BLYP run on C15 ZrV2 (Fd-3m, No. 227) finished: average volume per atom = 17.1 Å³ per atom [experiment: volume = 17.15 Å³/atom (diffraction)]
vdW-DF3-opt2 run on caesium silver indium chloride double perovskite (Fm-3m, No. 225) finished: unit-cell parameter a = 10.433 angstrom [experiment: a = 10.47 Å (cubic double perovskite (elpasolite), 300 K, powder XRD)]
MACE-MPA-0 (a learned potential that was trained on PBE), at its own relaxed structure and not DFT's run on ScCu2 (I4/mmm) finished: E_f = -0.25 eV/atom
DFT-r2SCAN run on 1T-nickel ditelluride (P-3m1, No. 164) finished: cohesive energy (E_c) = 3.29 eV/atom
LAK run on α-beryllium dihydride (Ibam, No. 72) finished: calculated band gap E_g = 6.34 eV
AM05 run on L12 FePd3 (Pm-3m, No. 221) finished: magnetic moment per atom = 1.07 Bohr magnetons per atom [experiment: saturation moment per atom = 1 μB (Cu3Au type, approximate value)]
DFT-r2SCAN run on phenakite (beryllium orthosilicate) finished: ε(0) = 5.9 [experiment: static permittivity = 6.22]
SCAN run on AlB2-type yttrium disilicide finished: unit-cell parameter a = 4.044 angstrom, lattice parameter c = 4.017 angstrom [experiment: a = 3.83, c = 4.14 Å (diffraction)]
vdW-DF3-opt2 run on cubic SrTiO3 (Pm-3m) finished: unit-cell parameter a = 3.907 angstrom [experiment: a = 3.905 Å (perovskite, 298 K, cubic or pseudocubic cell)]
RPBE run on matlockite-type SrClF (P4/nmm) finished: aggregate shear modulus = 17.8 GPa, polycrystalline elastic modulus E = 46.2 GPa, Poisson's ratio (polycrystalline average) = 0.297, elastic modulus C11 = 68.6 GPa, elastic modulus C12 = 20.8 GPa, elastic modulus C13 = 29.8 GPa [experiment: C11 = 93.8 GPa (ultrasonic and Brillouin scattering), C12 = 29.6 GPa (ultrasonic and Brillouin scattering)]
PBE0 run on Gd2O3 (gadolinium(III) oxide) (Ia-3, No. 206), at the r²SCAN equilibrium geometry finished: calculated band gap E_g = 5.87 eV [experiment: band gap = 5.4 eV (cubic)]
DFT-r2SCAN run on 2H-gallium monosulfide finished: longitudinal sound velocity = 3.56 km s⁻¹, transverse elastic wave velocity = 2.14 km s⁻¹, Debye temperature T_D = 193 K [experiment: Debye temperature = 215 K (hexagonal)]
DFT-PBEsol run on HgCdSBr (Cmmm, No. 65) finished: E_f = -0.26 eV/atom
PBE+D3, Reuss's bound, as under hydrostatic pressure run on strontianite (strontium carbonate) finished: bulk modulus B = 58 GPa [experiment: bulk modulus = 58 GPa (strontianite, diamond-anvil direct volume measurement)]
DFT (LDA) run on Li2O (Fm-3m) finished: elastic modulus C33 = 230 GPa, elastic modulus C44 = 67.7 GPa, elastic modulus C66 = 67.7 GPa [experiment: C44 = 59 GPa (300 K, inelastic neutron scattering)]
DFT (LDA) run on Heusler Pd2ZrAl finished: average volume per atom = 15.9 Å³ per atom
DFT (LDA) run on 2-MnP4 (P-1) finished: average volume per atom = 13.9 Å³ per atom [experiment: volume = 14.61 Å³/atom (diffraction)]
HSEsol run on zinc-blende boron monophosphide finished: unit-cell parameter a = 4.507 angstrom [experiment: a = 4.538 Å]
revPBE run on CsTbCdSe3 (Cmcm, No. 63) (remark: 4f levels left out) finished: calculated E_g^dir = 2.13 eV [experiment: band gap = 2.67 eV (single crystal, (010) face)]
PBE+D3 run on perovskite NaOsO3 finished: E_f = -1.30 eV/atom
LAK run on monoclinic CuMnO2 finished: average volume per atom = 12.0 Å³ per atom [experiment: volume = 11.38 Å³/atom (diffraction)]
vdW-DF-cx run on BaSrTi2O6 (Fm-3m) finished: unit-cell parameter a = 7.882 angstrom
DFT-r2SCAN run on NaB3O5 (sodium triborate) (P21/c, No. 14) finished: average volume per atom = 11.1 Å³ per atom [experiment: volume = 11.12 Å³/atom (diffraction)]
BLYP run on CsYHgSe3 (Cmcm, No. 63) finished: E_f = -1.22 eV/atom
RPBE run on CsTmCdTe3 (Cmcm, No. 63) finished: average volume per atom = 41.4 Å³ per atom [experiment: volume = 36.54 Å³/atom (293 K, diffraction)]
r2SCAN+U, with HSE06's ε∞ run on cubic cobaltous oxide (Fm-3m, No. 225) finished: ε(0) = 13.7 [experiment: static permittivity = 12.9 (single crystal, 298 K, dielectric measurement)]
DFT-HSE06 run on Ca3Ga3TaSi2O14 (calcium tantalum gallium silicate) (P321, No. 150) finished: bulk modulus B = 109 GPa
r2SCAN0 run on skutterudite cobalt triarsenide finished: E_f = -0.20 eV/atom
optB88-vdW run on Ni2TiIn (Fm-3m, No. 225) finished: E_f = -0.35 eV/atom [experiment: formation enthalpy = -114 kJ/mol (298 K, direct reaction calorimetry)]
PBE+D3 run on Sr2(VO)3(SeO3)5 (Pnma, No. 62) finished: calculated band gap E_g = 1.19 eV
SCAN run on BiCuOSe (bismuth copper selenium oxide) (P4/nmm, No. 129) finished: aggregate shear modulus = 32.7 GPa, polycrystalline elastic modulus E = 86.7 GPa, Poisson's ratio (polycrystalline average) = 0.328, elastic modulus C11 = 150 GPa, elastic modulus C12 = 64.2 GPa, elastic modulus C13 = 60.7 GPa [experiment: Young's modulus = 78.8 GPa (polycrystal, 298 K, ultrasonic pulse echo), Poisson's ratio = 0.25]
PBE0 run on YCrO4 (I41/amd) finished: unit-cell parameter a = 7.110 angstrom, lattice parameter c = 6.216 angstrom [experiment: a = 7.089, c = 6.281 Å (zircon, 300 K, powder XRD)]